First-principles data

* NaTl4Br3I2 (C2/m): HSE elastic Debye temperature 98.58 K
* HgTe (mercury telluride) (F-43m), ε_[111] = +2%, uniaxial: r²SCAN (remark: without LO-TO splitting) highest zone-center phonon 99 cm-1 [observed: HgTe (zinc blende, F-43m): highest zone-centre phonon = 116 cm⁻¹ (film, 1.5 K, resonant Raman scattering)]
* intermetallic CrRh<sub>4</sub> (I4/mmm): r²SCAN volume 13 Å³/atom
* CoNi2Ge3 (P4/mmm): GGA-PBEsol lowest optical phonon at the zone centre (negative if imaginary) 66.67 cm⁻¹
* intermetallic ZnPd<sub>5</sub>Al<sub>4</sub> (P4/mmm): HISS computed band gap 0.0 eV
* In<sub>2</sub>C<sub>3</sub>N<sub>6</sub> (C2/m), ε_[100] = -3%, uniaxial: B3LYP computed smallest direct gap 3.397 eV
* CdHg<sub>4</sub>SeTe<sub>4</sub> (R3m), +3.6% [11-20]/[0001] shear strain: r2SCAN+rVV10 energy relative to the unstrained cell 1.461 meV/atom, shear stress 0.392 GPa
* TaZr4TiN6 (P4mm): HSE computed band gap 0.0 eV
* CaAg2In (Fm-3m), at 1.5 GPa: HSE density of states within about 0.2 eV of the Fermi level 0.368 states/eV per atom, mean Fermi velocity 9.393 10⁵ m/s
* intermetallic Fe<sub>2</sub>InPb (Imm2): PET-OMat-S (machine-learned potential) volume 19 Å³/atom
* ZrNbN<sub>2</sub> (zirconium niobium nitride) (P-6): r²SCAN resistivity at 300 K 95 μΩ cm
* LaAg<sub>3</sub>Si (lanthanum silver silicide) (I4mm): BEEF-vdW formation energy -0.2 eV/atom